Simulation summary

crystal  space group  case  theory  remark  result  experimental value
monoclinic AlNbO4  C2/m  (100) surface, 17.5 Å film  DFT-PBE  -  E_vac − E_VBM 7.6 eV  -
Ti2PtAu  P4/mmm  (110) surface, 8.0 Å film  DFT-PBEsol  -  surface energy σ 1.9 J m-2  -
CNTi2  P4/mmm  -  DFT (r2SCAN)  -  DOS near EF (about ±0.4 eV) 0.294 states/eV per atom  -
MoN2W  P63/mmc  substitutional manganese on the tungsten site, 1 in 8  DFT-PBE  -  substitution energy E_sub -0.5 eV  -
HfPbS3  Pnma  (010) slab, 3.8 Å film  DFT-PBEsol  doubtful: it includes the strain energy of another functional's geometry  surface energy σ 0.4 J m-2  -
GeCr2SiSe6  -  sheet  DFT (LDA)  doubtful  electron affinity 4.9 eV  -
InGaPAs  P3m1  -  DFT-PBE  -  a-axis lattice constant 4.125 angstrom; unit cell dimension c 13.64 angstrom  -
Al3GaN4  Cm  substitutional silicon on the gallium site (site 1 of 2), 1 in 4  PET-OMat-S (machine-learned potential)  -  substitution energy E_sub -0.6 eV  -
CCl2N2Sr2  C2/m  (010) slab, 6.3 Å film  HSE06@PBE  -  E_vac − E_VBM 5.4 eV  -
lautite (AsCuS)  -  (010) slab, 3.8 Å film  DFT-PBEsol  -  E_vac − E_VBM 5.0 eV  -
cubic perovskite Br3CsPb  -  -  DFT-PBEsol  -  cell volume per atom 41 A^3/atom  volume = 40.45 Å³/atom (diffraction)
Pb3SnTe4  P4/mmm  substitutional gold on the lead site (site 2 of 2), 1 in 12  RPBE  -  computed width of the largest electronic gap close to EF 0.289 eV; computed occupied-unoccupied gap 0.000 eV  -
bcc Fe  Im-3m  (111) slab, 4.9 Å film  PET-OMat-S (machine-learned potential)  -  surface energy σ 2.8 J m-2  Fe (α (bcc), Im-3m): mean surface energy = 2.2 J/m²
L12 FePd3  Pm-3m  (111) slab, 6.6 Å film  DFT-PBE  doubtful: it includes the strain energy of another functional's geometry  surface energy σ 1.6 J m-2  -
ZrSeTe  -  Y substituting for Zr in a sheet, 14.3% Y  PBE+SOC  -  DOS near EF (about ±0.4 eV) 0.204 states/eV per atom  -
ReSi  P213  -  DFT-PBEsol  -  cell volume per atom 14 A^3/atom  volume = 13.61 Å³/atom (diffraction)